{"compound": "Be(OH)₂", "space_group": "No. 5", "expt.": "Be(OH)2 (P212121): volume 7.36 Å³/atom (50 K, diffraction)", "method": "r2SCAN+rVV10", "average volume per atom [Å³ per atom]": 6.9}
{"compound": "BaBeS₂", "space_group": "No. 15", "method": "r2SCAN+rVV10", "average volume per atom [Å³ per atom]": 22.2}
{"compound": "NaNbMoO6", "space_group": "Ima2", "method": "r2SCAN+U", "average volume per atom [Å³ per atom]": 15.6}
{"compound": "MoNi₃Ge₄", "space_group": "No. 6", "method": "r2SCAN", "average volume per atom [Å³ per atom]": 14.2}
{"compound": "NaHf₄PtPb₂", "space_group": "No. 140", "method": "r2SCAN", "average volume per atom [Å³ per atom]": 21.8}
{"compound": "Gd₂ScC₂I", "space_group": "No. 164", "method": "r2SCAN", "average volume per atom [Å³ per atom]": 20.0}
{"compound": "K3OCl", "space_group": "Pnma", "method": "r2SCAN+rVV10", "average volume per atom [Å³ per atom]": 26.1}
{"compound": "NdCoGe₃", "space_group": "No. 107", "method": "r2SCAN", "average volume per atom [Å³ per atom]": 18.1}
{"compound": "MgHg₂", "space_group": "No. 139", "expt.": "volume 21.60 Å³/atom (diffraction)", "method": "PBE", "average volume per atom [Å³ per atom]": 22.8}
{"compound": "BaSr₂Al₂Si₂", "space_group": "No. 71", "method": "r2SCAN", "average volume per atom [Å³ per atom]": 29.3}
{"compound": "Ca₂YF₇", "space_group": "No. 5", "method": "r2SCAN+rVV10", "average volume per atom [Å³ per atom]": 12.1}
{"compound": "LaIr2As2", "space_group": "P4/nmm", "method": "r2SCAN", "average volume per atom [Å³ per atom]": 18.7}
{"compound": "TiPtSi", "space_group": "No. 62", "method": "r2SCAN", "average volume per atom [Å³ per atom]": 14.8}
{"compound": "Au2Re3Se6", "space_group": "C2/c", "method": "r2SCAN", "average volume per atom [Å³ per atom]": 24.7}
{"compound": "La2ON", "space_group": "P4/mmm", "method": "r2SCAN", "average volume per atom [Å³ per atom]": 17.8}
{"compound": "Rh₄P₅Te₃", "space_group": "No. 146", "method": "r2SCAN", "average volume per atom [Å³ per atom]": 17.8}